Simulation summary

crystal	space group	case	measured	functional	remark	result
Cu2CdSnTe2S2	Fmm2	-	-	PBEsol	-	unit cell dimension a 8.283 Å; b-axis length 8.292 Å; lattice constant c 11.59 Å; density 5.654 g/cm3; mean NN distance 2.426 Å; average distance from Te to its 4 nearest neighbors 2.661 Å
rock-salt ScP	-	-	-	PBE+SOC	-	electronic density of states near the Fermi level (within about 0.4 eV) 0.142 states/eV per atom
ordered RuGe$_{0.2}$Si$_{0.8}$	R$\bar{3}$m	-	-	r2SCAN	-	electronic density of states near the Fermi level (within about 0.4 eV) 0.157 states/eV per atom
ordered Zr$_{0.5}$Ti$_{0.5}$SnS$_4$	-	two-dimensional (2D) nanosheet	-	RPBE	-	electron affinity χ 6.19 eV
PbS (11$\bar{2}$0)	P6$_3$mc	slab thickness = 6.2 Å	PbS (Fm-3m): ionisation energy 5 eV (photoemission threshold)	PBE	-	ionisation energy 5.02 eV
GaAlO$_3$	R32	-	GaAlO3 (alloy, R-3c): band gap 6.45 eV (film, XPS energy-loss onset)	GW (G₀W₀@PBEsol)	-	computed VBM–CBM gap 6.35 eV
AgCu$_2$ (10$\bar{1}$0)	P$\bar{3}$m1	slab thickness = 9.3 Å	-	PET-OMat-S (machine-learned potential)	-	specific surface energy 1.05 J/m2
Nb5CN4	I4/m	-	-	PBE	-	electronic density of states near the Fermi level (within about 0.2 eV) 0.388 states/eV per atom
Mo$_6$AlSi	Pm$\bar{3}$	Ge$_\text{Si}$, 1/4 substitution	-	PBE	-	energy of substitution 0.62 eV
NbS$_2$	-	neutral V$_\text{Nb}$ in a sheet, 36-site supercell	-	optB88-vdW	-	electronic density of states near the Fermi level (within about 0.4 eV) 0.623 states/eV per atom
Sc$_2$GeSiO$_7$	Cm	-	-	PBE	-	density 3.707 g/cm3; mean NN distance 1.764 Å; unit cell dimension a 6.569 Å; b-axis length 8.702 Å; lattice constant c 4.863 Å; cell angle beta (conventional cell) 102.8 degrees
ordered Cd$_{0.25}$Zn$_{0.75}$O	R3m	Li$_\text{Zn}$ (site 2 of 3), 1/12 substitution	-	PBEsol	doubtful: it includes the strain energy of another functional's geometry	energy of substitution 0.48 eV
ordered Ge$_{1.5}$Si$_{1.5}$N$_4$	Pm	neutral V$_\text{N}$ (site 3 of 8), 28-site supercell	-	PBE	-	computed widest band gap in the vicinity of the Fermi level 1.026 eV; computed energy gap between occupied and unoccupied states 0.000 eV
MgCd$_2$Zn$_3$O$_6$ (10$\bar{1}$0)	P31m	slab thickness = 5.1 Å	-	r2SCAN	-	specific surface energy 1.02 J/m2
Ni3Te2	P21/m	(010) surface, 7.5 Å film	-	PBEsol	-	electronic density of states near the Fermi level (within about 0.2 eV) 0.991 states/eV per atom
NiZnAl$_4$	I422	-	-	PBEsol	without LO-TO splitting	top zone-centre optical mode 335 1/cm
CuGaAl	-	(110) film, about 8 Å thick	-	PBEsol	-	electronic density of states near the Fermi level (within about 0.2 eV) 0.484 states/eV per atom
MgO (001)	-	slab thickness = 10.5 Å	MgO (Fm-3m): electron affinity 1.2 eV	PBEsol	-	electron affinity χ 1.59 eV
ordered AlAs$_{0.5}$Sb$_{0.5}$	P3m1	-	-	r2SCAN	-	V/N 26.1 Å^3/atom
Ba2ZrTiO6	P4mm	N substituting for O (next to 2 Zr), 1 in 24	-	RPBE	-	total magnetic moment per cell 1 Bohr magnetons; largest atomic spin magnetic moment 0.700 Bohr magnetons
ordered Ta$_{0.5}$Nb$_{0.5}$As$_{0.5}$P$_{0.5}$	Imm2	-	-	PBE	doubtful	average Fermi velocity 3.225 10⁵ m/s
Zr$_2$CS MAX phase (11$\bar{2}$0)	P6$_3$/mmc	slab thickness = 6.8 Å	-	PBE	-	WF 3.35 eV
hcp Ag	P6$_3$/mmc	-	volume 17.81 Å³/atom (diffraction)	revPBE	-	V/N 18.6 Å^3/atom
ordered Ge$_{0.75}$Si$_{0.25}$	R3m	As$_\text{Ge}$ (next to 4 Ge), 1/21 substitution	-	PBEsol	-	computed energy gap between occupied and unoccupied states 0.000 eV